Computed values

We ran SevenNet-0 (machine-learned potential) on BaCaZnN$_2$ (#107) and found that its volume is 20.1 Å³/atom.
We ran Stillinger-Weber (force field) on Cd$_6$SSe$_4$Te (#5) and found that its volume is 28.2 Å³/atom.
When Ti4CoAg3 (P4/mmm) is calculated with EAM (force field) (remark: doubtful: it relaxed to a cell whose proportions differ from the given one's by over 8%), the volume is 16.9 Å³/atom.
We ran PET-MAD-S 1.6 (machine-learned potential) on Mg$_2$GeS$_2$Te (#8) and found that its volume is 21.4 Å³/atom.
When AgIrTe$_2$ (#166) is calculated with MACE-MPA-0 (machine-learned potential), the volume is 27.9 Å³/atom.
When TiAl$_3$Co$_2$Cu$_4$ (#38) is calculated with r2SCAN, the volume is 12.2 Å³/atom.
When K$_3$H$_2$F (#164) is calculated with PBEsol, the volume is 20.6 Å³/atom.
When Zr3AlN (Cmcm) is calculated with r²SCAN+D3(BJ)-ATM, the volume is 17.3 Å³/atom.
When LuMoO$_4$Cl (#2) is calculated with CHGNet 0.3.0 (machine-learned potential), the volume is 17.3 Å³/atom.
We ran PBEsol on Ag$_5$Sn (#12) and found that its volume is 17.6 Å³/atom.
We ran r2SCAN on Ti$_2$Nb$_3$N$_5$ (#12) and found that its volume is 10.2 Å³/atom.
When RuSn (#221) is calculated with PET-MAD-S 1.6+D3(BJ) (machine-learned potential), the volume is 16.2 Å³/atom.
We ran PET-OMat-S (machine-learned potential) on Sc$_3$FeRu$_2$Si$_3$ (#38) and found that its volume is 15.3 Å³/atom.
We ran PBEsol on Cu$_2$Pd$_5$ (#12) and found that its volume is 13.7 Å³/atom.
Measurements on NbN (Fm-3m) find a volume of 10.52 Å³/atom (diffraction). We ran PBEsol on NbN (Pm-3m) and found that its volume is 12.5 Å³/atom.
We ran r²SCAN+D3(BJ) on Mo2S3Te (Cm) and found that its volume is 19.7 Å³/atom.
We ran r2SCAN on Zr$_2$TiNi (#123) and found that its volume is 18.1 Å³/atom.
We ran PBEsol on URuB$_4$ (#65) and found that its volume is 9.8 Å³/atom.
We ran PBEsol on Ag$_2$ZnSiSe$_2$Te$_2$ (#42) and found that its volume is 26.3 Å³/atom.
We ran HSE06 on Ni$_4$Co$_3$In$_3$ (#10) and found that its volume is 15.7 Å³/atom.
When TiV$_3$N$_2$ (#74) is calculated with r2SCAN, the volume is 11.0 Å³/atom.
When MoCo$_2$Ni (#69) is calculated with r²SCAN+rVV10, the volume is 11.3 Å³/atom.
When FeCo$_2$Ni$_2$ (#166) is calculated with PET-OMat-S (machine-learned potential), the volume is 11.0 Å³/atom.
When Sr2Ta2O7 (Cmc21) is measured, the volume is 13.84 Å³/atom (diffraction). We ran SevenNet-l3i5 (machine-learned potential) on Sr2Ta2O7 (C2/m) and found that its volume is 18.3 Å³/atom.